* YNi4P2 (No. 136): GGA-PBE net moment 0.00 μB/atom
* PdCo (No. 187): GGA-PBE net moment 1.12 μB/atom; vs expt.: PdCo (phase not stated): saturation moment per atom 1.16 μB
* Bi2RuFeO6 (No. 146): HSE03 (remark: doubtful) net moment 0.40 μB/atom
* siderite (FeCO3), +1.6% biaxial strain in the (0001) plane: LAK net moment 0.80 μB/atom
* FeNi3 (Cmmm), on the lattice of PdNi3: PW91 net moment 1.22 μB/atom; vs expt.: unstrained Fe0.25Ni0.75 (Pm-3m): saturation moment per atom 1.22 μB (single crystal, 300 K, atomically ordered, volume magnetization)
* Fe3Co4PtPd4 (No. 25), -2.25% biaxial strain in the (010) plane, other dimensions held: r²SCAN net moment 1.52 μB/atom
* Ag2SnMn3O8 (No. 36): r²SCAN net moment 0.79 μB/atom
* CrI3, sheet, +3% biaxial strain in its plane: GGA-PBE net moment 0.75 μB/atom
* RuCoNi2 (No. 187): TPSS net moment 0.67 μB/atom
* α-MnAs (No. 194): r²SCAN net moment 1.82 μB/atom; vs expt.: saturation moment per atom 1.7 μB (hexagonal NiAs-type, single crystal, 0 K, magnetization)
* CoSi2 (No. 225), on the lattice of RuSi2: GGA-PBE net moment 0.00 μB/atom
* Li2OsFeN6 (R-3), at 16 GPa: GGA-PBE net moment 0.02 μB/atom
* L10 NiPt: WC net moment 0.48 μB/atom; vs expt.: Ni0.5Pt0.5 (alloy, Fm-3m): saturation moment per atom 0.22 μB (average moment per atom)
* Ta2TiVO8 (No. 44): PW91 net moment 0.25 μB/atom
* NdOI (No. 129), at 2 GPa: PBE+D3(BJ) net moment 1.00 μB/atom
* MnCo3 (No. 166), -1.5% biaxial strain in the (0001) plane: GGA-PBEsol net moment 1.95 μB/atom; vs expt.: unstrained Co0.75Mn0.25 (alloy, Fm-3m): saturation moment per atom 0.5 μB (magnetisation)
* Fe3Si (No. 221), on the lattice of Fe3Ge: r²SCAN net moment 1.95 μB/atom; vs expt.: unstrained Fe3Si (D0_3 (AlFe3 type), Fm-3m): saturation moment per atom 1.21 μB (6.5 K)
* cubic NiCr2O4: GGA-PBE net moment 0.57 μB/atom; vs expt.: saturation moment per atom 0.0471 μB (spinel, 4 K)
* Cr2CGe MAX phase: GGA-PBE net moment 0.09 μB/atom
* V4AlTe8 (F-43m): GGA-PBE net moment 0.38 μB/atom
* TiPd (No. 221), on the lattice of HfPd: GGA-PBE (remark: doubtful) net moment 0.32 μB/atom
* Pt3Fe (No. 166): WC net moment 0.87 μB/atom; vs expt.: Pt3Fe (disordered, Fm-3m): saturation moment per atom 1 μB (disordered by plastic deformation, 24.9 at.% Fe)
* spinel CdCr2O4 (Fd-3m), spins alternating (001) planes: PBE+U net moment 0.00 μB/atom
* VGa3 (Pm-3n): GGA-PBEsol (remark: not the ground state; doubtful) net moment 0.55 μB/atom
* ZrVSe4 (No. 7), +1.6% biaxial strain in the (001) plane: HSEsol net moment 0.17 μB/atom
* CoCu (Pmmn): RPBE net moment 0.83 μB/atom
* CdCo5O6 (No. 156), at 8 GPa: vdW-DF-C09 net moment 1.15 μB/atom
* Gd2Pd2Pb (P4/mbm): r²SCAN net moment 2.90 μB/atom
* L21 MnRh2Ti: GGA-PBE net moment 1.19 μB/atom
* BaFe2HfO6 (No. 123): revTPSS net moment 0.24 μB/atom
* Ba3Ni2MoO9 (No. 194): PBE+U net moment 0.13 μB/atom
* La2Mn2N3Cl3 (No. 187): r²SCAN net moment 0.76 μB/atom